DFT-r2SCAN predicts that Fe5CoPt6 (Immm) has a density of states within about 0.4 eV of the Fermi level of 0.559 states/eV per atom, a spin polarisation near the Fermi level of -48.62 % and a largest spin moment on one atom of 3.370 μB.

r²SCAN+rVV10 predicts that As$_4$Se$_2$S$_3$ (C2/c, monoclinic) (-3.6% uniaxial strain along [100]) has an electron effective mass of 0.55 electron masses.

DFT-PBEsol predicts that Hf$_2$Co$_6$B (Fm$\bar{3}$m, cubic) (+1.5% biaxial strain in the (001) plane) has a density of 11.52 g/cm³, a mean distance to the nearest neighbour of 2.098 Å, a shortest distance from B to its first shell of neighbours of 1.931 Å, a longest distance from B to its first shell of neighbours of 1.957 Å and a strain normal to the (001) plane of -1.427 %.

HISS gives cesium manganese bromide (P6$_3$/mmc, hexagonal) (+2% biaxial strain in the (0001) plane, other dimensions held) (remark: not the ground state) a hole mass (harmonic mean over directions) of 1.041 m_e and a largest spin moment on one atom of 4.660 μB. In experiments on unstrained CsMnBr3 (P63/mmc), the ordered moment is 3.3 μB (for Mn, extrapolated to 0 K, by neutron scattering).

GAM gives Mo4IrRhCu2 (P4/mmm) a calculated band gap of 0.00 eV.

r²SCAN-L predicts that WMo$_2$Ni (R$\bar{3}$m, rhombohedral) (on the lattice of NbMo2Ni) has a density of states within about 0.2 eV of the Fermi level of 0.973 states/eV per atom and a mean Fermi velocity of 4.069 10⁵ m/s.

r²SCAN+rVV10 gives Ge$_2$S$_3$ (Pnma, orthorhombic) a formation energy of -0.34 eV per atom.

DFT-HSE06 gives Ag$_2$CdSiSe$_3$Te (Cm, monoclinic) (at 1.5 GPa) a lattice constant a of 8.430 Å, a lattice constant b of 8.258 Å, a lattice constant c of 7.341 Å, a density of 5.654 g/cm³, a mean distance to the nearest neighbour of 2.440 Å and a shortest distance from Te to its first shell of neighbours of 2.502 Å.

DFT-r2SCAN predicts that Fe$_4$Co$_4$PtNi (Amm2, orthorhombic) has a magnetic moment of 1.94 μB per atom.

DFT-PBEsol gives MgCd$_3$Zn$_2$Se$_6$ (Cm, monoclinic) (-1% biaxial strain in the (001) plane) a calculated smallest direct gap of 0.872 eV.

DFT-PBEsol gives LiTiIrSn (F$\bar{4}$3m, cubic) a bulk modulus of 158 GPa.

PET-OMat-S (machine-learned potential) gives NbRu$_5$Si$_4$ (P4/mmm, tetragonal) a volume of 13.3 Å³ per atom.

DFT-PBEsol gives cubic rubidium lead trichloride a volume of 35.2 Å³ per atom.

DFT-HSE06 gives Cs$_2$Rb$_2$KCuSb$_2$ (R$\bar{3}$m, rhombohedral) a calculated smallest direct gap of 1.453 eV and a hole mass (harmonic mean over directions) of 1.686 m_e.

HISS predicts that KPF6 (R-3) has a calculated band gap of 11.43 eV.

DFT-r2SCAN predicts that GeCSi$_6$ (Cmm2, orthorhombic) has a volume of 18.8 Å³ per atom.

DFT-PBEsol gives Pd3NiGe4 (Pm) a volume of 15.2 Å³ per atom.

DFT-PBEsol gives Cs2FeBrF6 (I4/mmm) a largest spin moment on one atom of 4.047 μB.

DFT-HSE06 predicts that AgZnNbO$_4$ (I$\bar{4}$, tetragonal) (+0.75% biaxial strain in the (001) plane) has a calculated smallest direct gap of 4.400 eV, an energy relative to the unstrained cell of 0.131 meV/atom and a mean in-plane stress, positive in tension of 0.272 GPa.

HSE06+D3(BJ) predicts that C$_4$H$_9$NO$_4$Se (Pc, monoclinic) (at 4.5 GPa) has a volume of 8.2 Å³ per atom.

PET-OMat-S (machine-learned potential) predicts that TaMoCo$_3$Cu (R3m, rhombohedral) has a formation energy of 0.00 eV per atom.

r²SCAN+rVV10 gives VCoSi (F-43m) a calculated band gap of 0.81 eV.

PET-OMat-S (machine-learned potential) gives NpCo$_2$Ge$_2$ (I4/mmm, tetragonal) a lowest optical phonon at the zone centre (negative if imaginary) of 104.7 cm⁻¹.

DFT-r2SCAN predicts that BaCaTa$_2$O$_6$ (P4/mmm, tetragonal) (on the lattice of BaSrTa2O6) has a mean distance to the nearest neighbour of 2.186 Å and a mean distance from the Ca site to its 12 nearest neighbours of 2.835 Å.